Simulation summary

Ba2CrOsO6 (P-3m1)
functional: r2SCAN+U
largest atomic moment: 2.30 μB
magnetisation: 0.00 T
lead of parallel spins over the best other order: -246 meV per magnetic atom

Fe3RuRh2 (P-3m1)
functional: DFT-r2SCAN
largest atomic moment: 3.46 μB
magnetisation: 1.98 T
size of the spin polarisation at Fermi level: 30 %
lead of parallel spins over the best other order: 38 meV per magnetic atom

CuCr2O4 (I41/amd)
functional: DFT-r2SCAN
largest atomic moment: 2.30 μB
magnetisation: 0.00 T
lead of parallel spins over the best other order: -1.3 meV per magnetic atom
experimental value: ordered moment 2.61 μB (for Cr, the total of its ferrimagnetic and antiferromagnetic components, at 2 K, by neutron diffraction, on a powder), saturation moment per atom 0.071 μB (tetragonally distorted normal spinel)

Sm3Y3MoTe2 (P-62m)
functional: DFT-r2SCAN
remark: 4f moments left out; the magnetic order is undecided
largest atomic moment: 0.19 μB
magnetisation: 0.05 T
size of the spin polarisation at Fermi level: 11 %
lead of parallel spins over the best other order: 2 meV per magnetic atom

NbBa$_2$Te$_4$ (P2$_1$/m)
functional: r2SCAN+rVV10
largest atomic moment: 0.65 μB
magnetisation: 0.04 T
size of the spin polarisation at Fermi level: 100 %
lead of parallel spins over the best other order: 5 meV per magnetic atom

Sr2FeO3F (P4/mmm)
functional: r2SCAN+U
largest atomic moment: 3.78 μB
magnetisation: 0.00 T
lead of parallel spins over the best other order: -328 meV per magnetic atom

MnCl2F (C2/c)
functional: r2SCAN+U+rVV10
largest atomic moment: 3.46 μB
magnetisation: 0.00 T
lead of parallel spins over the best other order: -17 meV per magnetic atom

SnFeMn (P4/nmm)
functional: DFT-r2SCAN
largest atomic moment: 3.92 μB
magnetisation: 1.51 T
size of the spin polarisation at Fermi level: 37 %
lead of parallel spins over the best other order: 29.4 meV per magnetic atom

La3CoSb4Te2 (P21/m)
functional: DFT-r2SCAN
remark: the magnetic order is undecided
largest atomic moment: 1.32 μB
magnetisation: 0.05 T
size of the spin polarisation at Fermi level: 16 %
lead of parallel spins over the best other order: 0.0 meV per magnetic atom

Ba3NiRu2O9 (P63/mmc)
functional: DFT-r2SCAN
largest atomic moment: 1.72 μB
magnetisation: 0.00 T
lead of parallel spins over the best other order: -27 meV per magnetic atom

MnMoO4 (P63mc)
functional: r2SCAN+U
largest atomic moment: 4.01 μB
magnetisation: 0.00 T
lead of parallel spins over the best other order: -9 meV per magnetic atom

FeCaON (C2)
functional: DFT-r2SCAN
largest atomic moment: 3.35 μB
magnetisation: 0.00 T
lead of parallel spins over the best other order: -430.8 meV per magnetic atom

CrVO3 (R-3)
functional: r2SCAN+U
largest atomic moment: 2.41 μB
magnetisation: 0.00 T
lead of parallel spins over the best other order: -22 meV per magnetic atom

AgCoF3 (R-3c)
functional: r2SCAN+U
largest atomic moment: 2.63 μB
magnetisation: 0.00 T
lead of parallel spins over the best other order: -34 meV per magnetic atom

RbFeO$_6$C$_2$ (P$\bar{4}$2$_1$m)
functional: DFT-r2SCAN
remark: the magnetic order is undecided
largest atomic moment: 0.67 μB
magnetisation: 0.06 T
lead of parallel spins over the best other order: -3 meV per magnetic atom

CrVI3Cl (C2/c)
functional: r2SCAN+U+rVV10
largest atomic moment: 3.44 μB
magnetisation: 0.00 T
lead of parallel spins over the best other order: -23.5 meV per magnetic atom